DFT results

We ran N12 on Ni6Ag2Sn4BiSb in P1, #1 (remark: doubtful: it includes the strain energy of another functional's geometry) and found that its enthalpy of formation is -0.22 eV/atom.
When Sr2RuFeO6 in C2/m (+0.5% uniaxial strain along [100]) is calculated with PBEsol+DMFT, the maximum PM-phase persistent d-shell moment is 4.600 Bohr magnetons and the largest instantaneous d-shell moment m_inst is 4.639 Bohr magnetons.
We ran PET-OMAD-S (machine-learned potential) on CV2 in P-3m1, #164 (+2% biaxial strain in the (11-20) plane) and found that its mean atomic volume is 10.9 Å³ per atom. As measured, unstrained CV2 (Pbcn) has a volume of 10.99 Å³/atom (diffraction).
We ran r²SCAN on AuAgBr6 in P312 and found that its crystal density is 5.850 g/cm³, its mean distance to the closest neighbouring atom is 2.578 Å, its lattice constant a is 6.439 Å, its lattice constant c is 6.201 Å and its average distance from the Br site to its 2 nearest neighbors is 2.654 Å.
We ran GGA-PBEsol on the Cr-Cu compound Cr3Cu in Cmmm, #65 and found that its mean density of states in a window of roughly ±0.2 eV centred on E_F is 0.824 states/eV per atom, its mean magnitude of the group velocity on the Fermi surface is 3.710 10⁵ m/s, its shear modulus (VRH average) is 86.38 GPa, its E_Hill is 231.8 GPa, its Poisson's ratio (Voigt–Reuss–Hill average) is 0.342 and its longitudinal wave velocity of the polycrystalline aggregate is 6.650 km s⁻¹.
We ran r²SCAN on the Fe-Co-Ni compound FeCo4Ni in P6/mmm, #191 and found that its mean density of states in a window of roughly ±0.2 eV centred on E_F is 0.754 states/eV per atom, its DOS spin polarization near E_F is -62.40 %, its largest atomic spin magnetic moment is 2.991 Bohr magnetons and its orbital moment m_orb of the most strongly magnetic element is 0.054 Bohr magnetons.
We ran LDA on the indium aluminum arsenide In3AlAs4 in Cm, #8 (P1 order with 46% unlike pairs) (remark: doubtful: it includes the strain energy of another functional's geometry) and found that its enthalpy of formation is -0.25 eV/atom.
We ran r²SCAN on the La-Pd-Au-Sn compound La4PdAuSn8 in Cm, #8 and found that its mean density of states in a window of roughly ±0.4 eV centred on E_F is 0.341 states/eV per atom.
We ran PBEsol+SOC on Mg2ZrCrN4 in P2/m and found that its net magnetization is 0.25 μB per atom.
When the bismuth vanadium chloride BiVCl6 in R-3, #148 (-1% uniaxial strain along [0001]) is calculated with BEEF-vdW, the calculated band gap is 0.23 eV.
We ran LDA on C2MgN2Se2 in P21/c, #14 (remark: doubtful: it includes the strain energy of another functional's geometry) and found that its enthalpy of formation is 0.02 eV/atom.
We ran r²SCAN on Rb4CuAu3O8 in Cm (at 1 GPa) and found that its electron effective mass m* is 2.46 m_e.
We ran r²SCAN on the Rh-Ni compound Rh3Ni2 in R-3m, #166 and found that its lattice constant a is 2.642 Å, its lattice constant c is 31.60 Å, its crystal density is 11.11 g/cm³ and its mean distance to the closest neighbouring atom is 2.542 Å.
When the Ti-Ta-Mo compound TiTaMo4 in F-43m, #216 is calculated with SevenNet-0 (machine-learned potential), the bulk modulus is 190 GPa.
When the calcium ruthenium oxide Ca2RuO4 in Cmce, #64 is calculated with GGA-PBEsol, the mean density of states in a window of roughly ±0.4 eV centred on E_F is 0.413 states/eV per atom, the DOS spin polarization near E_F is -11.81 % and the largest atomic spin magnetic moment is 0.816 Bohr magnetons. In experiments on Ca2RuO4 (Pbca), the ordered moment is 1.3 μB (for Ru, by neutron diffraction, on a powder).
We ran GGA-PBEsol on the Co-Cu compound CoCu2 in P21/m, #11 (remark: not the ground state) and found that its mean atomic volume is 11.0 Å³ per atom.